DFT results

La5NiPb3 (P63/mcm); GGA-PBE; formation energy -0.55 eV per atom
monoclinic ordered Sn0.75Si0.25O2 (#3); GGA-PBE (remark: doubtful); hole mass (harmonic mean over directions) 2.401 m_e
MgIn2H8 (P-3m1); PET-OMat-S (machine-learned potential) (remark: doubtful: it includes the strain energy of another functional's geometry); formation energy 0.12 eV per atom
chalcopyrite ZnSiAs2; PBE0@PBE; calculated band gap 2.40 eV; vs expt.: band gap = 1.7 eV (chalcopyrite, 300 K, direct)
Sr2InNbO6 (P4/mmm); HSE06@PBE; calculated band gap 1.97 eV
trigonal GeSiCSn (#156); GGA-PBEsol (remark: doubtful: it includes the strain energy of another functional's geometry); formation energy 0.43 eV per atom
BiVO4 (P-4m2), on the lattice of BiTaO4; GGA-PBE; magnetic moment 0.02 μB per atom
cubic perovskite BaTiO3; GGA-PBEsol (remark: without LO-TO splitting); highest zone-center phonon 464 cm⁻¹; vs expt.: BaTiO3 (P4mm): highest zone-centre phonon = 519 cm⁻¹ (polycrystal, Raman)
orthorhombic Fe2Co3Ni3 (#47); SevenNet-0 (machine-learned potential); lowest optical phonon at the zone centre (negative if imaginary) 119.1 cm⁻¹
monoclinic Au3Cd2 (#12), +1% [010] uniaxial strain, lateral dimensions fixed; GGA-PBE; density of states within about 0.2 eV of the Fermi level 0.261 states/eV per atom
Mo2S3Se, sheet, +0.75% uniaxial strain along a shortest lattice vector; GGA-PBEsol; calculated smallest direct gap 1.685 eV
AgSb2AlS5 (P3m1); TPSS (remark: doubtful: it includes the strain energy of another functional's geometry); formation energy -0.34 eV per atom
tetragonal ordered HgSe0.8Te0.2 (#119); GGA-PBE; volume 32.0 Å³ per atom
Ag2ZnSiSe4 (I-4); GGA-PBEsol (remark: without LO-TO splitting); highest zone-center phonon 385 cm⁻¹
L12 Pt3Ga (#221), uniaxially strained by +1.5% along [001]; revTPSS (remark: doubtful); energy relative to the unstrained cell 2.055 meV/atom
trigonal LiAlS2 (#156), biaxially strained by +3% in the (0001) plane, cell otherwise fixed; PET-OMat-S (machine-learned potential); energy relative to the unstrained cell 12.94 meV/atom; mean in-plane stress, positive in tension 3.268 GPa
orthorhombic Pd3Nb2S8 (#55); PET-OMat-S+D3(BJ) (machine-learned potential) (remark: without LO-TO splitting); highest zone-center phonon 416 cm⁻¹
orthorhombic W2MoSi6 (#21); PET-OMat-S (machine-learned potential) (remark: without LO-TO splitting); highest zone-center phonon 414 cm⁻¹
monoclinic Mg2Zn2Se3Te (#8); PET-MAD-S 1.6 (machine-learned potential); lowest optical phonon at the zone centre (negative if imaginary) 48.62 cm⁻¹
Si2GeO6 (C2), +2.25% biaxial strain in the (001) plane; GGA-PBEsol (remark: doubtful); hole mass (harmonic mean over directions) 3.176 m_e
α-CsPbI3 (#221); GGA-PBE (remark: without LO-TO splitting); highest zone-center phonon 62 cm⁻¹
thortveitite-type Y2Si2O7; DFT-LDA; calculated band gap 4.77 eV
tetragonal YAu2 (#139); GGA-PBEsol; formation energy -0.90 eV per atom; vs expt.: formation enthalpy = -253.8 kJ/mol (high-temperature direct synthesis calorimetry)
cubic CsSb (#216); DFT-LDA; density of states within about 0.2 eV of the Fermi level 4.777 states/eV per atom; mean Fermi velocity 0.865 10⁵ m/s; energy relative to the P212121 structure 1259 meV/atom
cubic LiYCu4 (#216), -2.25% [110] uniaxial strain, lateral dimensions fixed; r²SCAN; calculated band gap 0.00 eV
tetragonal CdPbBi2 (#115); GGA-PBEsol (remark: doubtful); density of states within about 0.2 eV of the Fermi level 0.343 states/eV per atom
Ti2WNiSi4 (Pm), -1.2% biaxial strain in the (001) plane; GGA-PBE; density of states within about 0.2 eV of the Fermi level 0.437 states/eV per atom
monoclinic PtCu2NiSi4 (#6); r²SCAN; formation energy -0.21 eV per atom
monoclinic RuPdCo2Ge4 (#6); GGA-PBE; mean distance from the Ru site to its 10 nearest neighbours 2.670 Å
inverse spinel MgGa2O4 (#74), uniaxially strained by -1.6% along [010]; GGA-PBE; volume 10.4 Å³ per atom
CrB4 (Immm); GGA-PBEsol; lattice constant a 2.830 Å; lattice constant b 4.713 Å; lattice constant c 5.467 Å; density 4.338 g/cm³; mean distance to the nearest neighbour 1.796 Å; shortest distance from B to its first shell of neighbours 1.724 Å; vs expt.: a = 2.872, b = 4.748, c = 5.486 Å (293 K, diffraction, on the paper's own axes); CrB4 (orthorhombic, Pnnm): density = 4.25 g/cm³
orthorhombic AuSn8Sb (#21); GGA-PBE; longest distance from Au to its first shell of neighbours 2.937 Å